sX-LDA gives Pd substituting for Li in Li2O (space group Fm-3m) (1 in 32) a theoretical widest DOS gap near the Fermi level EF of 2.469 eV, a theoretical occupied-unoccupied gap of 1.526 eV, a net spin magnetisation per cell of 1 μ_B and a maximum site-projected spin moment of 0.742 μ_B. In experiments on undoped Li2O (Fm-3m), the optical gap is 6.6 eV (optical absorption).

DFT (r2SCAN) predicts that a neutral Zn-on-S antisite defect in H2ZnSO5 (space group C2/c) (36-atom simulation cell) has an average outward breathing displacement of the defect's nearest neighbours of 0.383 Å and a maximum host-atom displacement Δr_max of 0.464 Å.

hybrid DFT (HSE06) predicts that As substituting for S (next to 2 Ac, 3 Na and 1 Y) in Na2AcYS4 (space group P2/m) (1 in 16) (remark: doubtful: differences from other cells or methods may come from unequal k-meshes, smearings or other settings) has a maximum site-projected spin moment of 0.350 μ_B.

hybrid DFT (HSE06) gives Ti2MoWGe4Si4 (space group C222) an electronic DOS in a window of about ±0.4 eV centered on the Fermi energy of 0.231 states/eV per atom, a GH of 117.6 GPa, an E_VRH of 284.1 GPa, a max. Γ phonon freq. (computed cell) of 412.1 cm^-1, an energy of mixing ΔE_mix (reference states: TiWGe2Si2 and TiMoGe2Si2, both in space group F222) of -0.154 meV/atom and a VRH Poisson's ratio of 0.208.

DFT (PBEsol) predicts that Zr3Si2Ge (space group C2/c) has an E_f of -0.98 eV per atom.

SCAN gives a Fe-on-Co substitution in HfCo6Si6 (space group P6/mmm) (16.7% Fe-doped) an electronic DOS in a window of about ±0.4 eV centered on the Fermi energy of 0.490 states/eV per atom, an electron spin polarization in an energy window around EF of -13.95 %, a net spin magnetisation per cell of 2.174 μ_B and a maximum site-projected spin moment of 1.602 μ_B.

r2SCAN0 predicts that a Ni-on-Si substitution (site 2 of 2) in α-SrSiO3 (space group C2/c) (1 in every 6 substituted) (remark: doubtful) has a theoretical widest DOS gap near the Fermi level EF of 3.287 eV.

DFT (r2SCAN) gives a Ta-on-W substitution (site 1 of 3) in WSe2 (space group P-6m2) (1 in every 12 substituted) (remark: doubtful) a net spin magnetisation per cell of 0.172 μ_B and a maximum site-projected spin moment of 0.038 μ_B.